{"formula": "α′-Ag3In", "sg": "Pm-3m", "case": "at 10 GPa", "xc": "DFT (PBE)", "V/N [Å³ per atom]": 17, "experiment": "Ag3In (Pm-3m) at ambient pressure: volume = 17.79 Å³/atom (diffraction)"}
{"formula": "Co3NiSi4", "sg": "P2_1", "case": "biaxial ε_∥ = +4.5%, (100) plane", "xc": "DFT (PBE)", "V/N [Å³ per atom]": 12}
{"formula": "Cu6SbAsSe8", "sg": "Amm2", "case": "biaxial ε_∥ = -0.75%, (001) plane", "xc": "optB88-vdW", "V/N [Å³ per atom]": 23}
{"formula": "GaBNSb", "sg": "R3m", "xc": "optB88-vdW", "V/N [Å³ per atom]": 15}